Calculated properties

Task: estimate the r2SCAN result for PrNb2Ir2 in I4/mmm.
Answer: atomic volume 21 Å3/atom

Task: estimate the HSE06 result for Ag16Ge7SiO24 in P1.
Answer: atomic volume 15 Å3/atom

Q: What does r2SCAN give for Ta3Si4 in I4/mmm?
A: The atomic volume is 15 Å3/atom.

Q: What does r2SCAN+rVV10 give for AgAl2AsSe2 in I-4m2?
A: The atomic volume is 24 Å3/atom.

Q: What does r2SCAN+rVV10 give for Mg4Se3S in R3m?
A: The atomic volume is 25 Å3/atom.

Q: What does r2SCAN give for BiMgS2Br in C2/m?
A: The atomic volume is 24 Å3/atom.

Task: estimate the HSE06+D3 result for InGa7Sb8 in F-43m.
Answer: atomic volume 28 Å3/atom

Task: estimate the r2SCAN0 result for Ag8Bi7ScF32 in I4/mmm.
Answer: atomic volume 15 Å3/atom

Task: estimate the r2SCAN result for Sr3WN4 in Pmn2_1.
Answer: atomic volume 19 Å3/atom

Q: What does r2SCAN give for RuRh5 in Cmmm?
A: The atomic volume is 14 Å3/atom.

Q: What does r2SCAN+rVV10 give for Cu2CdSnSe3S in Cm?
A: The atomic volume is 23 Å3/atom.

Q: What does r2SCAN+rVV10 give for CaCd3O4 in I4/mmm?
A: The atomic volume is 13 Å3/atom.

Task: estimate the r2SCAN result for BiWSbO6 in C2.
Answer: atomic volume 14 Å3/atom

Task: estimate the r2SCAN result for Li3SbS4 in Pmn21.
Answer: atomic volume 22 Å3/atom

Task: estimate the r2SCAN+rVV10 result for (H3O)4HfOsF12 in P-1.
Answer: atomic volume 10 Å3/atom

Q: What does r2SCAN+rVV10 give for Mo in Im-3m?
A: The atomic volume is 16 Å3/atom.
Experimentally, Mo (Im-3m) has a volume of 15.58 Å³/atom (diffraction).